In$_2$AlNSb$_2$ [I$\bar{4}$m2] was studied in PET-MAD-S 1.6 (machine-learned potential), where its ΔH$_f$ equals 0.04 eV atom⁻¹.
Within MACE-MPA-0 (machine-learned potential), KLaBi [Imm2] is found to have a ΔH$_f$ of -0.41 eV atom⁻¹.
Within r2SCAN, NbW$_3$ [R$\bar{3}$m] is found to have a ΔH$_f$ of -0.06 eV atom⁻¹.
HfZrSn2O8 [C222] was studied in SevenNet-l3i5+D3(BJ) (machine-learned potential), where its ΔH$_f$ equals -2.54 eV atom⁻¹.
SnGe3Te4 [Cm] was studied in PBEsol, where its ΔH$_f$ equals -0.14 eV atom⁻¹.
Ag$_3$Au$_3$InSn [P$\bar{6}$m2] (superlattice period 1 + 1) was studied in PET-OMAD-S (machine-learned potential), where its ΔH$_f$ equals -0.08 eV atom⁻¹.
Within PBEsol, HfNbC$_2$ [P$\bar{6}$m2] (remark: doubtful: it includes the strain energy of another functional's geometry) is found to have a ΔH$_f$ of -0.60 eV atom⁻¹.
Pt2NiPdSi2 [P-4m2] (1 + 1 superlattice) was studied in LDA, where its ΔH$_f$ equals -0.67 eV atom⁻¹.
Within PBEsol+D3, SiGeC6 [P-4m2] (1 + 1 superlattice) is found to have a ΔH$_f$ of 0.63 eV atom⁻¹.
Within BLYP, ordered NaBiS$_{1.5}$Te$_{0.5}$ [Cm] (remark: doubtful: it includes the strain energy of another functional's geometry) is found to have a ΔH$_f$ of -0.68 eV atom⁻¹.
Within PBE+D3(BJ), a sheet of BiSbTe3 is found to have a ΔH$_f$ of -0.08 eV atom⁻¹.
Within revPBE, orthorhombic PdGe (remark: doubtful: it includes the strain energy of another functional's geometry) is found to have a ΔH$_f$ of -0.43 eV atom⁻¹.
Hf2GeSiO8 [I-4] was studied in PBE, where its ΔH$_f$ equals -2.86 eV atom⁻¹.
In$_2$NAs [P3m1] was studied in LDA, where its ΔH$_f$ equals -0.04 eV atom⁻¹.
Measurements on Cu2ZnSnSe4 (I-4) find a formation enthalpy of -392 kJ/mol (calorimetry of direct synthesis from the elements). kesterite Cu2ZnSnSe4 [I-4] was studied in PET-MAD-S 1.6 (machine-learned potential), where its ΔH$_f$ equals -0.48 eV atom⁻¹.
InAlPSb [P3m1] was studied in PBEsol, where its ΔH$_f$ equals -0.18 eV atom⁻¹.